Calculated properties

Formula & Space group & Case & Functional & Remark & Result & experiment \\
\hline
GaAl2N3 & Cmc21 & - & LDA & - & energy of formation -1.37 eV/atom & - \\
TaRh2Ni & P4/mmm & - & GGA-PBEsol & without LO-TO splitting & top optical phonon 237 cm-1 & - \\
Cu₂AlBSe₄ & I4̄, #82 & uniaxial strain ∥ [001]: +1.5% & HSE06 & - & calculated smallest direct gap 2.621 eV; energy relative to the unstrained cell 0.921 meV/atom; uniaxial stress, positive in tension 1.029 GPa & - \\
Cd₄Pd₂GaAl & P6̄m2, #187 & at the lattice parameters of Mg₄Pd₂GaAl & AM05 & - & density of states within about 0.2 eV of the Fermi level 0.224 states/eV per atom & - \\
omega-columbium & - & uniaxial strain ∥ [11̄00]: +1.5% & r²SCAN & - & volume 18.5 Å³/atom & unstrained Nb (Im-3m): volume = 17.98 Å³/atom (diffraction) \\
GaAl2As2Sb & I-4m2 & - & PET-OMat-S (machine-learned potential) & - & bulk modulus 57 GPa & - \\
Be₄IrAl & F4̄3m, #216 & - & SevenNet-0+D3(BJ) (machine-learned potential) & - & energy of formation -0.51 eV/atom & - \\
Ga₆N₅As & P31m, #157 & - & r²SCAN & - & energy of formation -0.46 eV/atom & - \\